Computed values

| Crystal | Symmetry | System | observed | Functional | Remark | Result |
|---|---|---|---|---|---|---|
| MnCoAl12 | Amm2 | neutral Al vacancy (next to 10 Al and 1 Co), 28-atom cell, from the pure elements | - | BLYP | doubtful: it includes the strain energy of another functional's geometry | E_f -0.61 eV |
| cubic Co3Al | No. 225 | - | - | HSE | - | calculated Eg 0.00 eV |
| HfTaSe | P4/nmm | sheet, 3 layers | - | r2SCAN+D3(BJ) | - | calculated Eg 0.00 eV |
| rhombohedral In4GaAsSb4 | No. 160 | - | - | r²SCAN | - | DOS near EF (about ±0.4 eV) 0.052 states/eV per atom |
| monoclinic Au5Zn2Al2 | No. 12 | - | - | PET-OMAD-S (machine-learned potential) | - | ΔHf -0.27 eV atom⁻¹ |
| tetragonal MnFe8Co3Ni4 | No. 99 | - | - | AM05 | doubtful: it includes the strain energy of another functional's geometry | ΔHf 0.00 eV atom⁻¹ |
| tetragonal HfIr2In | No. 139 | (100)-oriented surface, 8.6 Å thin film | - | HSE | doubtful: it includes the strain energy of another functional's geometry | γ_surf 2.25 J m-2 |
| monoclinic LiNb3O8 | No. 8 | Li-site Mg (Mg(Li)), substitution level 1/4 | undoped LiNb3O8 (P21/c): band gap = 3.89 eV (powder, optical absorption edge) | DD-RSH-CAM | - | calculated widest band gap in the vicinity of the Fermi level 3.738 eV; calculated highest occupied to lowest unoccupied eigenvalue gap 0.000 eV |
| tetragonal SrMgPdSi2 | No. 119 | neutral Pd-on-Mg antisite (Pd(Mg)), 25-atom host supercell | - | TM | - | DOS near EF (about ±0.4 eV) 0.411 states/eV per atom |
| Cu2ZnAl2 | Pmmn | (100) surface, 8.1 Å film | - | r2SCAN+rVV10 | - | calculated Eg 0.00 eV |
| tetragonal FeRhCu2 | No. 119 | (100)-oriented surface, 7.3 Å thin film | - | GGA-PBEsol | - | DOS near EF (about ±0.2 eV) 0.862 states/eV per atom; spin polarization ratio near the Fermi energy -40.60 %; maximum site-projected spin moment 3.122 Bohr magnetons |
| hexagonal La3Co3Bi | No. 176 | - | - | HSE | - | calculated Eg 0.00 eV |
| BaLa2Se3 | P-3m1 | - | - | MS-PBEl | - | DOS near EF (about ±0.4 eV) 0.448 states/eV per atom |
| Fe3Ge | Pm-3m | - | - | BLYP | doubtful | spin polarization ratio near the Fermi energy -51.68 % |
| orthorhombic HfSn2SiO8 | No. 71 | (010)-oriented surface, 9.8 Å thin film | - | rMS-RPBEl | - | E_vac − E_VBM 6.39 eV |
| Z phase (NbCrN) | - | - | - | AM05 | - | DOS near EF (about ±0.4 eV) 0.403 states/eV per atom |